formula & space group & case & functional & remark & result & lab value \\
\hline
In2Cd & I4/mmm & - & GGA-PBEsol & doubtful & average Fermi velocity 12.70 10⁵ m/s & - \\
ordered In$_{0.75}$Ga$_{0.25}$Te & - & isolated sheet & HSE06@PBE & - & calculated E$_g$ 2.13 eV & - \\
GaAl2Sb3 & P3m1 & +1.2% uniaxial strain along [0001] & GGA-PBE & without LO-TO splitting & highest-frequency Γ mode without LO–TO splitting 309 cm^-1 & - \\
ordered Ga$_{0.25}$Al$_{0.75}$P & Cc, no. 9 & - & TPSS & - & reciprocal of the direction-averaged inverse hole effective mass 0.323 m₀ & - \\
PbSeO3 & - & sheet & PBE0@PBE & - & electron affinity (EA) 1.52 eV & - \\
Sn$_2$Al$_5$ & I4/mmm, no. 139 & - & AM05 & - & electronic DOS in a window of about ±0.2 eV centered on the Fermi energy 0.441 states/eV per atom & - \\
LuVO$_3$ & Pm-3m, no. 221 & - & GGA-PBEsol & - & electronic DOS in a window of about ±0.2 eV centered on the Fermi energy 0.529 states/eV per atom; spin polarization around the Fermi energy 20.10 % & - \\
ZrTi2Si2Ge & Cmmm & +0.75% uniaxial strain along [100] & GGA-PBE & - & V/N 16.4 A^3/atom & - \\
CaInAlO$_4$ & R3m, no. 160 & - & GGA-PBE & doubtful: it includes the strain energy of another functional's geometry & ΔH$_f$ -2.34 eV atom⁻¹ & - \\
cubic SrF$_2$ & - & - & PBE+D3 & - & min. optical phonon freq. at Γ (imag. as negative) 206.6 cm^-1; average electronic part of the relative permittivity 2.228; mean long-wavelength refractive index 1.493; signed birefringence (n$_ε$ − n$_ω$) 0.000 & electronic permittivity 2.07 (on a single crystal), refractive index 1.435 (at 750 nm) \\
SrNiO$_2$ & Cmcm, no. 63 & ferromagnetic & GGA-PBE & - & magnetic moment per atom 0.13 μ_B/atom & - \\
shandite-type Co$_3$Sn$_2$S$_2$ & - & (10-10) biaxial strain, ε = +4.5% & optB88-vdW & - & magnetic moment per atom 0.14 μ_B/atom & unstrained Co3Sn2S2 (R-3m): saturation moment per atom 0.1286 μB (single crystal, 2 K, SQUID magnetometry) \\
MoTe$_2$ & Pa-3, no. 205 & - & SevenNet-l3i5 (machine-learned potential) & doubtful: it includes the strain energy of another functional's geometry & energy difference ΔE with respect to the P21/m phase 262.5 meV per atom & - \\
Cu3CTe & Amm2 & on the lattice of Cu3CSe & GGA-PBEsol & - & electronic DOS in a window of about ±0.2 eV centered on the Fermi energy 0.507 states/eV per atom & - \\
AuCrO$_2$ & C2/m, no. 12 & - & GGA-PBEsol & - & highest spin magnetic moment among all atomic sites 2.663 μ_B & - \\
BiScO$_3$ & Pm-3m, no. 221 & - & PW91 & - & calculated minimum direct energy gap 1.085 eV & - \\
La$_3$CeO$_4$ & Amm2, no. 38 & 15 GPa & GGA-PBE & - & V/N 19.4 A^3/atom & - \\
PtMoS$_4$ & P2/m, no. 10 & 1 GPa & optB88-vdW & - & V/N 18.9 A^3/atom & - \\
Fe$_7$Ni & P4/mmm, no. 123 & +1.5% shear, axes [110] and [001] & GGA-PBE & - & electronic DOS in a window of about ±0.2 eV centered on the Fermi energy 1.097 states/eV per atom; spin polarization around the Fermi energy -17.59 %; highest spin magnetic moment among all atomic sites 2.685 μ_B; strain energy 0.637 meV per atom; σ$_{shear}$ 1.264 GPa & - \\
ordered Mg$_{0.75}$Zn$_{0.25}$Te & Cmmm, no. 65 & - & GGA-PBEsol & - & calculated minimum direct energy gap 0.371 eV & - \\
Sn$_2$NbTiO$_6$ & I4mm, no. 107 & - & SevenNet-0 (machine-learned potential) & doubtful: it relaxed to a cell whose proportions differ from the given one's by over 8% & V/N 14.4 A^3/atom & - \\
Be3CdO4 & I-42m & - & MACE-MPA-0 (machine-learned potential) & - & V/N 9.0 A^3/atom & - \\
TaMo$_6$ & Fmmm, no. 69 & +2% axial strain in the [010] direction & EAM (force field) & - & strain energy 5.851 meV per atom; uniaxial stress (+ tensile, − compressive) 5.926 GPa & - \\
ordered Hf$_{0.25}$Zr$_{0.75}$O$_2$ & Pm, no. 6 & (001) biaxial strain, ε = +1.2% & GGA-PBEsol & - & calculated E$_g$ 4.24 eV & - \\